formula	symmetry	case	theory	result	observed
tetragonal La2CoO4	I4/mmm	+2% biaxial strain in the (110) plane	DFT (PBE)	lattice parameter along the a axis 3.824 Å; c-axis length 13.09 Å; density 6.959 g/cm³; mean NN distance 2.176 Å; d<sub>min</sub>(La–first shell) 2.388 Å; longest La–neighbour distance in the first coordination sphere 2.815 Å	-
Na<sub>6</sub>S<sub>5</sub>O	P31m	-	DFT (PBEsol)	lattice parameter along the a axis 7.431 Å; c-axis length 5.207 Å; density 2.095 g/cm³; mean NN distance 2.267 Å; d<sub>min</sub>(Na–first shell) 2.327 Å; longest Na–neighbour distance in the first coordination sphere 3.168 Å	-
ZrHf2C2Si	P3m1	-1.2% biaxial strain in the (0001) plane	DFT (PBEsol)	lattice parameter along the a axis 3.244 Å; c-axis length 9.357 Å; density 9.743 g/cm³; mean NN distance 2.341 Å; d<sub>min</sub>(Hf–first shell) 2.221 Å; longest Hf–neighbour distance in the first coordination sphere 2.324 Å	-
IrNiSi<sub>2</sub>	Pmn2<sub>1</sub>	+1.5% biaxial strain in the (001) plane	DFT (PBE)	lattice parameter along the a axis 3.528 Å; cell length b 5.345 Å; c-axis length 5.843 Å; density 9.255 g/cm³; mean NN distance 2.377 Å; d<sub>min</sub>(Si–first shell) 2.372 Å	-
Cu4PtNi2Al	R-3m	at 3 GPa	DFT (PBEsol)	lattice parameter along the a axis 4.040 Å; c-axis length 19.86 Å; density 10.54 g/cm³; mean NN distance 2.444 Å; d<sub>min</sub>(Pt–first shell) 2.497 Å; longest Pt–neighbour distance in the first coordination sphere 2.521 Å	-
HfTi<sub>4</sub>Se<sub>10</sub>	P-3m1	+0.75% uniaxial strain along [1-100]	PBE+D3(BJ)	lattice parameter along the a axis 3.552 Å; c-axis length 29.37 Å; density 6.026 g/cm³; mean NN distance 2.568 Å; d<sub>min</sub>(Se–first shell) 2.551 Å; longest Se–neighbour distance in the first coordination sphere 2.638 Å	-
2H-CuScO<sub>2</sub>	P6<sub>3</sub>/mmc	-1% biaxial strain in the (0001) plane	DFT (PBEsol)	lattice parameter along the a axis 3.167 Å; c-axis length 11.37 Å; density 4.724 g/cm³; mean NN distance 1.887 Å; d<sub>min</sub>(Sc–first shell) 2.096 Å; longest Sc–neighbour distance in the first coordination sphere 2.096 Å	unstrained CuScO2 (P63/mmc): a = 3.218, c = 11.405 Å (250 K, diffraction)
MoGeSi	I4mm	-	DFT (PBEsol)	lattice parameter along the a axis 3.246 Å; c-axis length 8.013 Å; density 7.737 g/cm³; mean NN distance 2.619 Å; d<sub>min</sub>(Mo–first shell) 2.623 Å; longest Mo–neighbour distance in the first coordination sphere 2.737 Å	-
K<sub>3</sub>Co<sub>2</sub>F<sub>9</sub>	P6<sub>3</sub>/mmc	-	PBE+U	lattice parameter along the a axis 5.916 Å; c-axis length 14.21 Å	-
Zn<sub>4</sub>S<sub>3</sub>Se	Pm	-	DFT (r2SCAN)	lattice parameter along the a axis 6.325 Å; cell length b 3.852 Å; c-axis length 6.674 Å; density 4.460 g/cm³; mean NN distance 2.345 Å; conventional unit cell angle β 90.03 °	-
PbHg2SnO5	P3m1	-	r²SCAN+D3(BJ)	lattice parameter along the a axis 3.335 Å; c-axis length 14.62 Å; density 9.514 g/cm³; mean NN distance 2.256 Å	-
tetragonal PbTiO<sub>3</sub>	P4mm	+0.5% biaxial strain in the (001) plane	DFT (PBEsol)	lattice parameter along the a axis 3.894 Å; c-axis length 4.151 Å; density 7.993 g/cm³; mean NN distance 2.002 Å; d<sub>min</sub>(O–first shell) 1.778 Å; longest O–neighbour distance in the first coordination sphere 1.975 Å	unstrained PbTiO3 (P4mm): density 7.9 g/cm³ (single crystal); unstrained PbTiO3 (tetragonal perovskite, P4mm): a = 3.896, c = 4.144 Å (298 K)
ZnSiO<sub>3</sub>	Ibam	-	DFT (PBEsol)	lattice parameter along the a axis 9.353 Å; cell length b 10.91 Å; c-axis length 5.488 Å; density 3.355 g/cm³; mean NN distance 1.689 Å; d<sub>min</sub>(Si–first shell) 1.626 Å	ZnSiO3 (amorphous): density 3.86 g/cm³ (glass)
CdSbSnI	Pmmn	at 1.5 GPa	PBE+D3(BJ)	lattice parameter along the a axis 4.187 Å; cell length b 4.247 Å; c-axis length 12.95 Å; density 6.920 g/cm³; mean NN distance 3.040 Å; d<sub>min</sub>(Sn–first shell) 3.074 Å	-
MgTiO3	C2/m	-	DFT (r2SCAN)	lattice parameter along the a axis 11.17 Å; cell length b 2.948 Å; c-axis length 6.553 Å; density 3.824 g/cm³; mean NN distance 1.897 Å; conventional unit cell angle β 104.7 °	MgTiO3 (R-3): density 3.85 g/cm³
MoVS2Se2	P3m1	+2.4% biaxial strain in the (0001) plane	PBE+D3(BJ)	lattice parameter along the a axis 3.290 Å; c-axis length 12.02 Å; density 5.437 g/cm³; mean NN distance 2.432 Å; d<sub>min</sub>(Mo–first shell) 2.419 Å; longest Mo–neighbour distance in the first coordination sphere 2.541 Å	-